Calculated properties

formula  space group  case  functional  remark  result  observed
PdPt3SiGe3  Pm  -1.6% biaxial strain in the (010) plane  DFT (PBEsol)  -  density of states within about 0.2 eV of the Fermi level 0.238 states/eV per atom; energy relative to the unstrained cell 5.064 meV/atom; mean in-plane stress, positive in tension -3.186 GPa  -
macedonite (PbTiO3)  -  +2.4% [110] uniaxial strain  AM05  -  energy relative to the unstrained cell 3.312 meV/atom; uniaxial stress, positive in tension 3.252 GPa  -
tetragonal In2AlAs2Sb  I-4m2  -  PET-MAD-S 1.6 (machine-learned potential)  without LO-TO splitting  highest zone-center phonon 338 cm⁻¹  -
monoclinic WO3  P21/c  -  DFT (PBE)  -  formation energy -2.25 eV per atom  formation enthalpy -843.5 kJ/mol
orthorhombic Zr3Ag3Hg2  Pmm2  -  DFT (PBE)  doubtful: it includes the strain energy of another functional's geometry  formation energy 0.03 eV per atom  -
PbCl2-type BaI2  -  +1.5% [100] uniaxial strain  DFT (PBE)  -  calculated smallest direct gap 3.479 eV  -
HgTe  P6422  -  Stillinger-Weber (force field)  without LO-TO splitting  highest zone-center phonon 156 cm⁻¹  HgTe (zinc blende, F-43m): highest zone-centre phonon 116 cm⁻¹ (film, 1.5 K, resonant Raman scattering)
Ni2GeSi  P21/m  -1% biaxial strain in the (001) plane  DFT (PBEsol)  -  lattice constant a 5.177 Å; lattice constant b 3.337 Å; lattice constant c 5.724 Å; density 7.325 g/cm³; mean distance to the nearest neighbour 2.285 Å; shortest distance from Ge to its first shell of neighbours 2.321 Å  -